Simulation summary

* ordered Hf0.75Zr0.25O2 (space group Amm2), +1% axial strain in the [001] direction: PBEsol lattice constant a 3.557 Å, lattice constant b 7.112 Å, lattice constant c 10.39 Å, density 9.536 g/cm³, mean distance to the nearest neighbour 2.057 Å, shortest distance from Zr to its first shell of neighbours 2.067 Å
* CrTiN2 (space group P4/mmm), -1% axial strain in the [001] direction: PBE lattice constant a 2.982 Å, lattice constant c 4.141 Å, density 5.769 g/cm³, mean distance to the nearest neighbour 2.070 Å, shortest distance from Cr to its first shell of neighbours 2.070 Å, longest distance from Cr to its first shell of neighbours 2.108 Å
* AuCuSn2 (space group P-3m1), +1.5% axial strain in the [1-100] direction: PBE lattice constant a 4.340 Å, lattice constant c 5.340 Å, density 9.616 g/cm³, mean distance to the nearest neighbour 2.719 Å, shortest distance from Sn to its first shell of neighbours 2.768 Å, longest distance from Sn to its first shell of neighbours 2.884 Å; vs experimental value: unstrained AuCuSn2 (P-3m1): a = 4.26, c = 5.269 Å (single crystal, X-ray diffraction)
* Pt6GeSi2 (space group P31m), P = 4 GPa: PBEsol lattice constant a 6.582 Å, lattice constant c 3.469 Å, density 16.58 g/cm³, mean distance to the nearest neighbour 2.427 Å, shortest distance from Pt to its first shell of neighbours 2.357 Å, longest distance from Pt to its first shell of neighbours 2.860 Å
* BaSnHf2O6 (space group Amm2), +1% axial strain in the [100] direction: PBE lattice constant a 8.446 Å, lattice constant b 5.900 Å, lattice constant c 5.991 Å, density 7.887 g/cm³, mean distance to the nearest neighbour 2.161 Å, shortest distance from Ba to its first shell of neighbours 2.873 Å
* ZrPbS (space group P4/nmm), biaxially strained by -1.5% in the (001) plane: PBEsol lattice constant a 3.915 Å, lattice constant c 8.195 Å, density 8.737 g/cm³, mean distance to the nearest neighbour 2.662 Å, shortest distance from S to its first shell of neighbours 2.608 Å, longest distance from S to its first shell of neighbours 2.840 Å
* Al4PAs2Sb (space group R3m), +1% axial strain in the [0001] direction: PBEsol lattice constant a 4.053 Å, lattice constant c 40.32 Å, density 3.564 g/cm³, mean distance to the nearest neighbour 2.462 Å, shortest distance from Sb to its first shell of neighbours 2.581 Å, longest distance from Sb to its first shell of neighbours 2.667 Å
* GeSi2C2Sn (space group P3m1): PBEsol lattice constant a 3.489 Å, lattice constant c 8.763 Å, density 4.881 g/cm³, mean distance to the nearest neighbour 1.995 Å
* Be2YNbSi2 (space group P-3m1): PBEsol lattice constant a 3.723 Å, lattice constant c 7.317 Å, density 4.840 g/cm³, mean distance to the nearest neighbour 2.365 Å, shortest distance from Y to its first shell of neighbours 2.908 Å, longest distance from Y to its first shell of neighbours 2.988 Å
* BAlAsSb (space group P3m1): PBE lattice constant a 3.860 Å, lattice constant c 6.530 Å, density 4.621 g/cm³, mean distance to the nearest neighbour 2.255 Å
* TlNiPO4 (space group C2/c): PBE+U lattice constant a 6.328 Å, lattice constant b 7.484 Å, lattice constant c 18.01 Å, β of the conventional cell 93.90 °
* Cs4As3Cl3 (space group Cm), biaxially strained by -1% in the (001) plane: r2SCAN lattice constant a 10.24 Å, lattice constant b 8.931 Å, lattice constant c 9.556 Å, density 3.436 g/cm³, mean distance to the nearest neighbour 3.070 Å, shortest distance from Cl to its first shell of neighbours 3.334 Å
* In3GaAl2Sb6 (space group P3m1), biaxially strained by -1.5% in the (11-20) plane: PBEsol lattice constant a 4.431 Å, lattice constant c 21.56 Å, density 5.357 g/cm³, mean distance to the nearest neighbour 2.682 Å, shortest distance from Al to its first shell of neighbours 2.632 Å, longest distance from Al to its first shell of neighbours 2.702 Å
* GaFeO3 (space group R-3): PBEsol lattice constant a 5.030 Å, lattice constant c 13.54 Å, density 5.828 g/cm³, mean distance to the nearest neighbour 1.933 Å; vs experimental value: GaFeO3 (orthorhombic, Pna21): density 5.53 g/cm³ (single crystal, X-ray density, Ga(2-x)Fe(x)O3 with x near 1, X-ray diffraction)
* GeSb2SeTe3 (space group R3m), +2.4% axial strain in the [0001] direction: PBEsol lattice constant a 4.154 Å, lattice constant c 39.34 Å, density 6.590 g/cm³, mean distance to the nearest neighbour 2.917 Å, shortest distance from Sb to its first shell of neighbours 2.829 Å, longest distance from Sb to its first shell of neighbours 3.130 Å
* Cd2HfZrO6 (space group P4/mmm), P = 10 GPa: PBEsol lattice constant a 5.658 Å, lattice constant c 4.001 Å, density 7.657 g/cm³, mean distance to the nearest neighbour 2.162 Å, mean distance from the Cd site to its 12 nearest neighbours 2.829 Å
* ordered Hg0.5Zn0.5S (space group P3m1), P = 2 GPa: PBEsol lattice constant a 3.904 Å, lattice constant c 6.539 Å, density 6.352 g/cm³, mean distance to the nearest neighbour 2.355 Å, shortest distance from S to its first shell of neighbours 2.291 Å, longest distance from S to its first shell of neighbours 2.501 Å
* SrHoMn4O7 (space group Cmc2_1): PBE+U lattice constant a 6.342 Å, lattice constant b 11.47 Å, lattice constant c 10.70 Å
* ditantalum pentoxide (Ta2O5) (space group C2/m), biaxially strained by -1% in the (100) plane: PBE lattice constant a 8.698 Å, lattice constant b 6.668 Å, lattice constant c 5.889 Å, density 5.733 g/cm³, mean distance to the nearest neighbour 1.885 Å, shortest distance from O to its first shell of neighbours 1.864 Å; vs experimental value: unstrained Ta2O5 (rhombic): density 8.2 g/cm³
* Sr2BiNbO6 (space group Pmm2): PBEsol lattice constant a 3.977 Å, lattice constant b 7.819 Å, lattice constant c 5.354 Å, density 5.717 g/cm³, mean distance to the nearest neighbour 2.084 Å
* Fe2Ga (space group Cmmm), at 6 GPa: PBEsol lattice constant a 3.998 Å, lattice constant b 6.933 Å, lattice constant c 2.477 Å, density 8.774 g/cm³, mean distance to the nearest neighbour 2.365 Å, shortest distance from Ga to its first shell of neighbours 2.477 Å
* silicon(IV) oxide (SiO2) (space group Fddd), -0.5% axial strain in the [100] direction: PBEsol lattice constant a 4.715 Å, lattice constant b 9.487 Å, lattice constant c 14.84 Å, density 2.405 g/cm³, mean distance to the nearest neighbour 1.616 Å, shortest distance from O to its first shell of neighbours 1.610 Å; vs experimental value: unstrained SiO2 (hexagonal quartz-like): density 2.65 g/cm³
* In3Al4P3As4 (space group R3m), at 4.5 GPa: PBEsol lattice constant a 3.996 Å, lattice constant c 68.75 Å, density 4.428 g/cm³, mean distance to the nearest neighbour 2.433 Å, shortest distance from Al to its first shell of neighbours 2.398 Å, longest distance from Al to its first shell of neighbours 2.434 Å
* Co2Ti4Si2Ge3 (space group Ibam): PBE lattice constant a 7.689 Å, lattice constant b 16.12 Å, lattice constant c 5.048 Å